DFT results

TaC (space group P63/mmc), started as wurtzite | PET-OMat-S (machine-learned potential) | enthalpy of formation: -0.5 eV per atom [observed: TaC (face-centred cubic, Fm-3m): formation enthalpy -144.8 kJ/mol]
Mo1 N3 W2 (space group No. 187), (0001) biaxial strain, ε = +2% | r2SCAN | volume per atom: 10 Å³/atom
Al1 Be2 Ga1 Ir4 (space group No. 166) | PBEsol | computed bandgap: 0.0 eV
CoSi (cobalt monosilicide) (space group No. 194) | GFN1-xTB (tight binding) | ΔE relative to P213: -4.09 meV atom⁻¹
Ge7 Sn1 (space group No. 38), +2% axial strain in the [100] direction | PET-OMAD-S (machine-learned potential) | strain energy per atom: 2.595 meV atom⁻¹ | applied uniaxial stress (σ > 0 for tension): 1.666 GPa
zinc-blende gallium nitride (space group No. 216), +3% uniaxial deformation along [111], cell otherwise fixed | PBE | min. optical phonon freq. at Γ (imag. as negative): 472.4 cm^-1
S6 Si1 Sn1 Zr1 (space group No. 156) | rev-vdW-DF2 | N(E) within ~0.2 eV of EF: 0.332 states/eV per atom
InGa3S4 (space group P3m1), -3% uniaxial strain along [1-100] | PBE+D3(BJ) | volume per atom: 22 Å³/atom
C1 Li4 O1 Te6 (space group No. 189) | PBE+D3 (remark: doubtful) | N(E) within ~0.4 eV of EF: 0.400 states/eV per atom
Li2CaSiO4 (lithium calcium silicate) (space group No. 121), P = 7.5 GPa | rigid-ion Morse (force field) | volume per atom: 10 Å³/atom [observed: Li2CaSiO4 (I-42m) at ambient pressure: volume 10.33 Å³/atom (diffraction)]
Mg4 Sb1 Zn1 (space group No. 166) | PET-OMAD-S (machine-learned potential) | elastic stiffness constant C44: 28.87 GPa | Poisson's ratio νH in the Hill approximation: 0.251 | isotropic aggregate VP: 4.682 km s⁻¹ | transverse sound velocity vt of the polycrystalline aggregate: 2.699 km s⁻¹ | ΘD (elastic): 310.4 K
Co2 Fe3 Ni1 (space group No. 123) | PBEsol | volume per atom: 11 Å³/atom
S5 Se1 Zn6 (space group No. 156) | PBEsol | hole effective mass mh* harmonically averaged over directions: 0.403 m0
WSSe, sheet | HSE06 (remark: doubtful) | ionization potential: 5.5 eV
CuAlO2 (copper aluminum oxide) (space group No. 123) | LDA (VWN) | N(E) within ~0.2 eV of EF: 0.253 states/eV per atom | average Fermi velocity: 1.816 10⁵ m/s
Ag5CuSn2 (space group Pmm2) | PET-OMat-S (machine-learned potential) | compression modulus: 74 GPa